Computed values

Q: What does DFT (PBEsol) give for Hf2ZrVZn2Ga2 (C222)?
A: The volume per atom is 17 Å³ per atom.

Task: estimate the DFT (r2SCAN) result for Y2PtZn (P4/mmm).
Answer: volume per atom 22 Å³ per atom

Q: What does PET-OMat-S (machine-learned potential) give for Hg4Be3Se2Te5 (R3m)?
A: The volume per atom is 29 Å³ per atom.

Q: What does DFT (r2SCAN) give for Be3ZnS3Se (R3m)?
A: The volume per atom is 16 Å³ per atom.

Task: estimate the rVV10 result for As4Se3SCl4 (Cm).
Answer: volume per atom 25 Å³ per atom

Experiment gives unstrained ScS (Fm-3m) a volume of 17.23 Å³/atom (diffraction).
Task: estimate the PET-MAD-S 1.6 (machine-learned potential) result for rock-salt ScS (Fm-3m) (-0.75% uniaxial strain along [001]).
Answer: volume per atom 18 Å³ per atom

Q: What does r2SCAN-L give for RuPt2 (Cmcm)?
A: The volume per atom is 15 Å³ per atom.

Task: estimate the DFT (r2SCAN) result for MgLa2GeO6 (C2/m).
Answer: volume per atom 12 Å³ per atom

Q: What does OFR2 give for VRu3 (Pmm2)?
A: The volume per atom is 13 Å³ per atom.

Q: What does PET-OMAD-S (machine-learned potential) give for Hf2Zr4B3C (C2)?
A: The volume per atom is 16 Å³ per atom.

Task: estimate the r2SCAN+SOC result for V5Au (Cmmm).
Answer: volume per atom 14 Å³ per atom

Q: What does PET-OMAD-S (machine-learned potential) give for Ba2RhVO6 (Fm-3m)?
A: The volume per atom is 12 Å³ per atom.

As measured, TiAl2 (Cmmm) has a volume of 16.09 Å³/atom (diffraction).
Task: estimate the AM05 result for TiAl2 (Cmmm).
Answer: volume per atom 16 Å³ per atom

Q: What does PET-OMAD-S (machine-learned potential) give for TaMoRhPt (Pmmm)?
A: The volume per atom is 15 Å³ per atom.

Q: What does DFT (PBEsol) give for Al2GeSe (I-42d) (+3% biaxial strain in the (001) plane)?
A: The volume per atom is 24 Å³ per atom.

Q: What does DFT (r2SCAN) give for HfTaV2C4 (Cmmm)?
A: The volume per atom is 10 Å³ per atom.